Calculated properties

Compound, Space group, System, Theory, Result, measured
Mg2Pd2Al, Immm, -, DFT (r2SCAN), lattice parameter a 4.018 Å; b 5.542 Å; c 7.782 Å; crystallographic density Dx 5.528 g cm⁻³; mean distance to the closest neighbouring atom 2.587 Å, -
Ag1 O2 Sc1, "P63/mmc, No. 194", at 12 GPa, Hartree-Fock, calculated Eg^dir 11.82 eV, -
TiTa2, I4/mmm, -, DFT (r2SCAN), crystallographic density Dx 12.78 g cm⁻³; mean distance to the closest neighbouring atom 2.825 Å; lattice parameter a 3.332 Å; c 9.591 Å; average of the 13 shortest interatomic distances from the Ta site 3.009 Å, -
Ge2 La2 Nb1 Ti1, "P-4m2, No. 115", +2% biaxial strain in the (001) plane, AM05, V/N 23 Å3/atom, -
CaZnSn, P63mc, at 0.5 GPa, PBEsol+D3(BJ), V/N 22 Å3/atom, CaZnSn (P63mc) at ambient pressure: volume 23.86 Å³/atom (diffraction)
S2 Se3 Te2 Zn7, "R3m, No. 160", -, r2SCAN+rVV10, V/N 23 Å3/atom, -
Al1 F6 Ni1, "R-3, No. 148", -, LAK, net spin moment 0.4 μB/atom, -
CaSn2Se3, P-3m1, -, r2SCAN+SOC, V/N 27 Å3/atom, -
Mg2GaSn, I4/mmm, -, DFT-PBEsol, bulk modulus 49 GPa, -
MgLu2CoO6, R-3, -, SevenNet-l3i5 (machine-learned potential), V/N 11 Å3/atom, -
ordered Ge0.75Si0.25, "P3m1, No. 156", +2% biaxial strain in the (0001) plane, PET-OMat-S (machine-learned potential), strain energy 8.947 meV per atom; mean in-plane stress σ∥ (positive = tensile) 3.000 GPa, -
H4 Sn1, "C2/c, No. 15", at 1 GPa, HSE06+D3, calculated Eg^dir 6.159 eV, -